{"compound": "MnSnBi", "space_group": "Fmmm", "method": "DFT (PBEsol)", "theoretical band gap [eV]": 0.00}
{"compound": "corundum vanadium sesquioxide", "space_group": "R3̄c, No. 167", "system": "(101̄0) in-plane biaxial strain of -1%", "method": "DFT (PBEsol)", "volume [Å³/atom]": 9.3, "observed": "unstrained V2O3 (R-3c): volume 9.86 Å³/atom (diffraction)"}
{"compound": "Ni₄SiGe₃", "space_group": "Pm, No. 6", "system": "(001) in-plane biaxial strain of +2%", "method": "DFT (PBE)", "density of states within about 0.2 eV of the Fermi level [states/eV per atom]": 0.293, "mean in-plane stress, positive in tension [GPa]": 4.310}
{"compound": "B2 WMo", "method": "DFT (PBE)", "volume [Å³/atom]": 15.9}
{"compound": "TaCo₂", "space_group": "Fd3̄m, No. 227", "system": "(111) in-plane biaxial strain of +1%", "method": "DFT (PBE)", "density of states within about 0.2 eV of the Fermi level [states/eV per atom]": 1.421, "spin polarisation near the Fermi level [%]": -16.60, "largest spin moment on one atom [μB]": 0.333}
{"compound": "PtZrTiS6", "system": "sheet", "method": "GFN1-xTB (tight binding)", "remark": "doubtful", "mean electron effective mass [m_e]": 3.69}
{"compound": "RuCoIr2Si8", "space_group": "P4mm", "method": "DFT (PBEsol)", "formation energy [eV/atom]": -0.50}
{"compound": "BaPdF4", "space_group": "I4/mcm", "method": "MACE-MPA-0 (machine-learned potential)", "volume [Å³/atom]": 18.3}
{"compound": "PbCaSn2O6", "space_group": "P4/mmm", "method": "MACE-MPA-0 (machine-learned potential)", "bulk modulus [GPa]": 149}
{"compound": "CSi₃", "space_group": "P4̄m2, No. 115", "method": "r2SCAN meta-GGA", "theoretical band gap [eV]": 0.00}
{"compound": "SnGe", "space_group": "P63mc", "method": "DFT (PBE)", "density [g/cm³]": 5.303, "mean distance to the nearest neighbour [Å]": 2.686, "lattice constant a [Å]": 4.382, "lattice constant c [Å]": 7.206, "shortest distance from Sn to another atom [Å]": 2.686}
{"compound": "SrLaGaO4", "space_group": "I4mm", "system": "+1.5% biaxial strain in the (110) plane, other dimensions held", "method": "HSE06@PBE", "theoretical band gap [eV]": 5.28}
{"compound": "MnZnTiO4", "space_group": "Imma", "system": "+1.5% uniaxial strain along [001]", "method": "DFT (PBE)", "net magnetic moment [μB/atom]": 0.70}
{"compound": "Ni₃Sn₂Bi₂", "space_group": "C2/m, No. 12", "method": "DFT (PBEsol)", "volume [Å³/atom]": 18.9}
{"compound": "hafnium nitride", "space_group": "Fm3̄m, No. 225", "system": "cell parameters taken from NbN", "method": "DFT (PBEsol)", "mean distance to the nearest neighbour [Å]": 2.189, "mean distance from the Hf site to its 6 nearest neighbours [Å]": 2.189}
{"compound": "hcp titanium", "method": "TPSS", "density of states within about 0.2 eV of the Fermi level [states/eV per atom]": 1.034, "mean Fermi velocity [10⁵ m/s]": 2.822, "Drude plasma energy (mean over directions) [eV]": 3.940, "Drude plasma energy (in the basal plane) [eV]": 3.865, "Drude plasma energy (along c) [eV]": 4.085, "resistivity times mean free path, ρλ (mean over directions) [10⁻¹⁶ Ω m²]": 11.46, "observed": "plasma energy 2.52 eV (Drude fit by eye to infrared optical constants)"}
{"compound": "Ni₆GaAl", "space_group": "P4/mmm, No. 123", "system": "pressurized to 4.5 GPa", "method": "AM05", "net magnetic moment [μB/atom]": 0.14}
{"compound": "potarite (PdHg)", "space_group": "P4/mmm, No. 123", "system": "(001) in-plane biaxial strain of +4.5%", "method": "DFT (PBE)", "volume [Å³/atom]": 18.2, "observed": "unstrained PdHg (P4/mmm): volume 16.95 Å³/atom (diffraction)"}
{"compound": "InGa₅N₆", "space_group": "R3, No. 146", "method": "PBEsol+D3", "hole mass (harmonic mean over directions) [m_e]": 0.393}
{"compound": "Hf₂CoAl₃", "space_group": "P6₃/mmc, No. 194", "method": "DFT (PBE)", "volume [Å³/atom]": 16.2}
{"compound": "CdZnSe₂", "space_group": "P4̄m2, No. 115", "system": "(001) in-plane biaxial strain of +3%", "method": "DFT (PBEsol)", "energy relative to the unstrained cell [meV/atom]": 7.468, "mean in-plane stress, positive in tension [GPa]": 1.599}
{"compound": "Ga₂CS", "space_group": "R3m, No. 160", "method": "HSE06 hybrid DFT", "theoretical smallest direct gap [eV]": 2.275}
{"compound": "Lu₂TaNbO₈", "space_group": "P2, No. 3", "method": "DFT (PBE)", "volume [Å³/atom]": 12.2}
{"compound": "Ag₃Zn₃Ge₂", "space_group": "Pmm2, No. 25", "system": "(001) in-plane biaxial strain of +1.6%", "method": "PBE+D3", "theoretical band gap [eV]": 0.00}